According to MS2, 1T-TiSe2 (P-3m1, No. 164) (-1.5% strain applied along the [1-100] axis) has a DOS within ~0.2 eV of E_F of 0.226 states/eV per atom and a mean magnitude of the group velocity on the Fermi surface of 3.536 10⁵ m/s.

According to PET-OMAD-S+D3(BJ) (machine-learned potential), In6Se5S (P3m1, No. 156) has a cell volume per atom of 26.8 Å3/atom.

According to HSE12s, CaCoGe (P4/nmm, No. 129) (pressure: 3 GPa) has a cell volume per atom of 18.1 Å3/atom.

According to PET-OMat-S (machine-learned potential), W2Hf3C5 (R-3m, No. 166) has a C44 of 203.5 GPa, a Poisson's ratio (Voigt–Reuss–Hill average) of 0.240, a longitudinal wave velocity of the polycrystalline aggregate of 6.055 km s⁻¹, a transverse sound velocity v_t of the polycrystalline aggregate of 3.541 km s⁻¹ and a Debye temperature (elastic) of 515.7 K.

At the TM level, MoIrNi (P21/m, No. 11) shows a DOS within ~0.2 eV of E_F of 0.766 states/eV per atom.

According to r²SCAN, Ga4P3Sb (I-42m, No. 121) has a cell volume per atom of 22.1 Å3/atom.

At the r2SCAN-L level, Sc3S (Cmcm, No. 63) shows a DOS within ~0.2 eV of E_F of 0.937 states/eV per atom.

According to LDA, CaLiAs (P-6m2, No. 187) (remark: without LO-TO splitting) has an ω_max(Γ) of 475 1/cm.

According to evGW@r2SCAN, B2PAs (R3m) has a calculated electronic band gap of 1.84 eV.

In experiments on Cu3VS4 (P-43m), the band gap is 1.55 eV (powder, optical spectroscopy). According to HSE06, sulvanite Cu3VS4 (P-43m) has a calculated electronic band gap of 2.05 eV.

At the rMS-RPBEl level, Li3PSe4 (Pmn21) (-2.4% biaxial strain in the (010) plane) (remark: doubtful) shows an average electron effective mass of 0.68 mₑ.

According to PBEsol, Au2Ga2S3Te (C2, No. 5) has an average electron effective mass of 0.16 mₑ.

According to PET-OMat-S (machine-learned potential), Hf3GaC (Pm-3m, No. 221) has a ΔH_f of -0.50 eV atom⁻¹.

When unstrained CdAs2 (I4122) is measured, the band gap is 1.0 eV (298 K). According to HLE17, CdAs2 (I4122, No. 98) (+1.6% equibiaxial strain in (100)) has a calculated electronic band gap of 0.52 eV.

According to BLYP, TaCo2B4 (Immm) has a DOS within ~0.2 eV of E_F of 0.318 states/eV per atom.

According to r²SCAN, Ta3W2Si3 (Imm2) has a ΔH_f of -0.03 eV atom⁻¹.